How well do first-principles methods describe Ba6Zn7F26 (C2/m)?

Volume: calculated: r²SCAN+rVV10 13.83 Å³/atom; r2SCAN 14.09 Å³/atom | lab: 14.16 Å³/atom (diffraction)